Q: What does SevenNet-l3i5 (machine-learned potential) give for Co1 Fe1 Pt1 in Imm2, No. 44 (remark: doubtful: it relaxed to a cell whose proportions differ from the given one's by over 8%)?
A: The shear modulus (Hill average) is 47.81 GPa, the Young's modulus (Hill average) is 132.9 GPa, the Poisson's ratio (Hill average) is 0.390, the longitudinal speed of sound in a polycrystal is 4.455 km/s, the transverse speed of sound in a polycrystal is 1.890 km/s and the elastic Debye temperature is 271.8 K.

Task: estimate the PET-OMat-S+D3(BJ) (machine-learned potential) result for Mo1 S4 W1 in P-6m2, No. 187 (biaxially strained by +1.5% in the (0001) plane).
Answer: volume 18 Å³ per atom

Q: What does GLLB-SC give for Ga1 In3 S1 Se3 in P3m1, No. 156 (biaxially strained by -0.5% in the (0001) plane)?
A: The calculated smallest direct gap is 1.192 eV.

Q: What does HSEsol give for CsRbCu2Hf2N4 in I-42m (+1.5% biaxial strain in the (001) plane)?
A: The calculated smallest direct gap is 1.786 eV.

Task: estimate the PBEsol result for CaI2 in Pnnm.
Answer: density 4.078 g/cm³, mean distance to the nearest neighbour 3.092 Å, lattice constant a 7.014 Å, lattice constant b 7.490 Å, lattice constant c 4.555 Å and mean distance from the I site to its 3 nearest neighbours 3.104 Å
Measurements on CaI2 (hexagonal, P-3m1) find a density of 4 g/cm³.

Q: What does PBE give for Ca1 In1 in Pm-3m, No. 221 (+1% uniaxial strain parallel to [111])?
A: The volume is 29 Å³ per atom.

Q: What does PBEsol give for Ge1 O3 Sn2 in P2_1/m, No. 11?
A: The volume is 16 Å³ per atom.

Task: estimate the LDA result for CO2 (carbon dioxide) in Fd-3m, No. 227 (remark: without LO-TO splitting).
Answer: highest zone-center phonon 1405 cm⁻¹
In the lab, CO2 (alpha-CO2 (cubic), Pa-3) shows a highest zone-centre phonon of 2344 cm⁻¹ (film, 65 K, infrared transmission spectroscopy).

Q: What does PBE give for Al1 As2 Cu1 Mg1 in Pmmm, No. 47?
A: The volume is 23 Å³ per atom.

Task: estimate the SevenNet-0 (machine-learned potential) result for tetragonal dimanganese antimonide in P4/nmm, No. 129 (remark: not the ground state).
Answer: formation energy 0.1 eV per atom
Experimentally, it has a formation enthalpy of -27.6 kJ/mol, or -0.09535 eV/atom (powder, 298 K, high-temperature direct synthesis calorimetry).

Q: What does PBEsol give for Al3 C3 Y1 in P6_3/mmc, No. 194?
A: The formation energy is -0.3 eV per atom.

Task: estimate the TPSS result for CuSnO3 (copper(II) stannate) in R-3, No. 148 (remark: not the ground state; doubtful: it includes the strain energy of another functional's geometry).
Answer: formation energy -1.1 eV per atom

Q: What does PBEsol give for Au1 In4 Ni7 in P2/m, No. 10?
A: The formation energy is -0.1 eV per atom.

Task: estimate the r2SCAN result for Mn3 O1 Sn1 in R-3m, No. 166.
Answer: magnetic moment 0.0 μB per atom

Q: What does WC+SOC give for WC-type molybdenum phosphide?
A: The density of states within about 0.2 eV of the Fermi level is 0.409 states/eV per atom and the mean Fermi velocity is 5.980 10⁵ m/s.

Q: What does WC give for Au1 Cu2 Pt1 Zn4 in Pmmm, No. 47 (lattice parameters set to CoAuCu2Zn4 values)?
A: The calculated band gap is 0.0 eV.

Task: estimate the GW (G₀W₀@PBE) result for 3R-tungsten disulphide (biaxially strained by -2% in the (10-10) plane).
Answer: calculated band gap 1.2 eV
Experiment gives unstrained WS2 (3R, R3m) an optical gap of 2.07 eV.

Task: estimate the PBEsol result for O6 Pb2 Sn1 Ti1 in P4/mmm, No. 123 (remark: without LO-TO splitting).
Answer: highest zone-center phonon 774 cm⁻¹

Task: estimate the GFN1-xTB (tight binding) result for GaAlP2 in P-4m2 (+1.5% uniaxial strain along [001]).
Answer: energy relative to the unstrained cell 1.074 meV/atom and uniaxial stress, positive in tension 1.061 GPa

Task: estimate the PBE result for In2CO in R-3m.
Answer: formation energy 0.1 eV per atom

Task: estimate the HSE06 result for Ge1 Hf3 O8 in Immm, No. 71.
Answer: calculated smallest direct gap 3.934 eV

Q: What does LDA give for ZrSiC2 in P3m1 (remark: doubtful: the cell is unstable against strain in DFT)?
A: The elastic constant C11 is 297.1 GPa, the elastic constant C12 is 103.7 GPa, the elastic constant C13 is 110.9 GPa, the elastic constant C33 is 354.5 GPa and the elastic constant C44 is -15.01 GPa.

Task: estimate the SCAN result for Ga1 N4 Sc1 Y2 in R3m, No. 160 (lattice parameters set to Y2ScInN4 values).
Answer: calculated smallest direct gap 1.860 eV

Task: estimate the PBEsol result for Nb1 O6 Pb2 Zr1 in P4mm, No. 99 (biaxially strained by -1.2% in the (001) plane).
Answer: volume 14 Å³ per atom